NbWSi3C5 (P3m1, #156) was studied in vdW-DF-C09, where its electronic density of states near the Fermi level (within about 0.2 eV) equals 0.318 states/eV per atom.
Within rVV10, C2H6N10O2 (P-1) (at 3 GPa) is found to have a volume per atom of 8.0 Å^3/atom. When C2H6N10O2 (P-1) at ambient pressure is measured, the volume is 8.77 Å³/atom (298 K, diffraction).
titanite-type CaGe2O5 (C2/c) (at 12 GPa) was studied in r2SCAN, where its harmonic average of the effective mass of holes over crystal directions equals 2.636 m0 and its median of the energy distribution of optical transitions equals 11.27 eV.
Within DSH, Lu3Cu3SeS5 (P31m, #157) ([1-100], [11-20] shear strain component = +1.5%) is found to have a computed direct band gap of 3.444 eV.
K2SnH5F (I4mm) was studied in SevenNet-0 (machine-learned potential), where its ΔEf equals -0.53 eV per atom.
Pt2B (Pnnm, #58) was studied in SCAN (remark: doubtful: it includes the strain energy of another functional's geometry), where its ΔEf equals -0.30 eV per atom.
Mg2Sn2STe3 (P4mm) was studied in r2SCAN (remark: doubtful), where its optical constant k at λ = 589 nm equals 1.520.
Within PBEsol, CaAuAg3 (I4mm, #107) is found to have a lowest zone-centre optic mode frequency (negative when imaginary) of 73.54 cm⁻¹.
Within PET-OMat-S (machine-learned potential), MnGe2 (I4/mmm, #139) is found to have a C44 of 86.36 GPa, a polycrystalline Poisson's ratio ν (Hill average) of 0.298, a polycrystalline longitudinal elastic wave velocity vl of 5.417 km s⁻¹, an aggregate shear-wave velocity VS of 2.908 km s⁻¹ and a θD from the mean sound velocity of 402.0 K.
Within rigid-ion Morse (force field), SrAl2SnO6 (R32) (remark: without LO-TO splitting) is found to have a highest optical phonon frequency at Γ of 877 cm⁻¹.
ordered Zn0.4Cd0.6Se0.1S0.1Te0.8 (P1, #1) (biaxial ε∥ = +1%, (001) plane) was studied in mTASK, where its computed direct band gap equals 2.145 eV.
Within vdW-DF3-opt2, Ca2Ni6SnC (R-3m, #166) (biaxial ε∥ = +2.4%, (0001) plane) (remark: doubtful: the average over energy may be far from the value at the Fermi level itself, and can even change the other way) is found to have an electronic density of states near the Fermi level (within about 0.2 eV) of 0.574 states/eV per atom.
LaRhGa4Si2 (P4/mmm, #123) (in the unit cell of LaRhAl4Si2) was studied in HSE06, where its computed band gap equals 0.00 eV.
TaVSi6C8 (Pm) (+3% uniaxial strain along [100]) was studied in PBEsol, where its volume per atom equals 11.1 Å^3/atom.
Ag2ZnI4 (Aem2, #39) was studied in TASK, where its computed direct band gap equals 2.692 eV.
C5H8NO3PS (P2_1/c, #14) was studied in rVV10, where its volume per atom equals 10.2 Å^3/atom. In experiments on it, the volume is 10.47 Å³/atom (180 K, diffraction).